DFT results

Task: estimate the optB88-vdW result for ordered Sn0.125Ge0.875Te (Cm).
Answer: harmonic average of the effective mass of holes over crystal directions 1.068 m_e

Task: estimate the GGA-PBEsol result for YGaAl2N4 (P-42m) (same cell size and shape as ScGaAl2N4).
Answer: average nearest-neighbor distance ⟨dNN⟩ 1.928 Å and ⟨dNN⟩ (Y site, 4-fold coordination) 2.134 Å

Task: estimate the PET-OMAD-S (machine-learned potential) result for Pd2InBi (Pmn21).
Answer: heat of formation -0.41 eV atom⁻¹

Task: estimate the GGA-PBE result for InGa5N6 (Cm) ((001)-plane biaxial strain: +2%).
Answer: mean atomic volume 12.8 Å³ per atom

Q: What does LDA give for Sb2STe2 (R3m) (+2.25% biaxial strain in the (0001) plane)?
A: The calculated min. direct gap is 0.318 eV.

Task: estimate the HSE06 result for RbH (Fm-3m) (on the lattice of KH).
Answer: calculated min. direct gap 3.726 eV

Q: What does r²SCAN give for CH (P-3m1) ([11-20], [1-100] shear strain component = +1.5%)?
A: The calculated min. direct gap is 3.909 eV.

Task: estimate the LDA+SOC result for PtTe2 (P-3m1).
Answer: D(E) averaged from about 0.2 eV below to about 0.2 eV above EF 0.445 states/eV per atom

Q: What does PET-OMAD-S (machine-learned potential) give for Al6PAs3Sb2 (Cm)?
A: The heat of formation is -0.32 eV atom⁻¹.

Q: What does GGA-PBEsol give for SrSn2As2 (R-3m) (-1.6% biaxial strain in the (0001) plane)?
A: The mean atomic volume is 26.7 Å³ per atom.
In experiments on unstrained SrSn2As2 (R-3m), the volume is 27.27 Å³/atom (diffraction).

Q: What does GGA-PBEsol give for BaZnAsF (P4/nmm) (uniaxial strain ε = -0.8% along [100])?
A: The calculated min. direct gap is 0.225 eV.

Task: estimate the GGA-PBE result for rock salt SnAs.
Answer: D(E) averaged from about 0.2 eV below to about 0.2 eV above EF 0.312 states/eV per atom, Fermi velocity averaged over the Fermi surface 15.01 10⁵ m/s, direction-averaged Drude plasma frequency 8.861 eV and directionally averaged resistivity–mean free path product 9.302 10⁻¹⁶ Ω m²